First-principles data

crystal & space group & case & functional & result & experiment \\
\hline
trigonal Pt$_5$Cd$_2$AlSi$_7$ & No. 156 & - & r2SCAN meta-GGA & net magnetic moment μ 0.00 Bohr magnetons per atom & - \\
SrCa2Ga2Si2 & Immm & - & r2SCAN meta-GGA & V/N 24.5 A^3/atom & - \\
trigonal Ni$_2$Si & No. 164 & - & r2SCAN meta-GGA & V/N 10.8 A^3/atom & Ni2Si (P63/mmc): volume 10.22 Å³/atom (diffraction) \\
orthorhombic Ag$_2$Ni$_2$Mo$_3$O$_{12}$ & No. 19 & - & r2SCAN+U & formation energy from the elements -1.56 eV atom⁻¹ & - \\
hexagonal Nb$_2$SiC(10$\bar{1}$2) & No. 194 & - & r2SCAN meta-GGA & WF 3.65 eV & - \\
orthorhombic Li$_2$HgAl$_2$S$_5$(510) & No. 20 & - & r2SCAN meta-GGA & γ$_{surf}$ 0.53 J/m2 & - \\
orthorhombic NiZnSi & No. 62 & - & r2SCAN meta-GGA & shear modulus 58 GPa; E 152 GPa & - \\
triclinic GeSbO$_3$(AsO$_4$) & No. 2 & - & G0W0 from r2SCAN & computed E$_g$^QP (G₀W₀) 5.40 eV & - \\
Eu3GaO & I4/mcm & (100) surface & RPBE & RPBE adsorption energy of N -0.72 eV & - \\
tetragonal OsIr & No. 123 & - & r2SCAN meta-GGA & shear modulus 272 GPa; E 667 GPa & - \\
Bi12GaO20 & I23 & - & r2SCAN meta-GGA & shear modulus 29 GPa; E 74 GPa & - \\
rhombohedral AlB & No. 160 & - & r2SCAN+rVV10 & crystallographic density D$_x$ 2.83 g cm⁻³; energy above the convex hull of competing phases 100 meV per atom; cohesion energy 4.98 eV atom⁻¹; density of states at the Fermi level 0.17 per eV per atom & - \\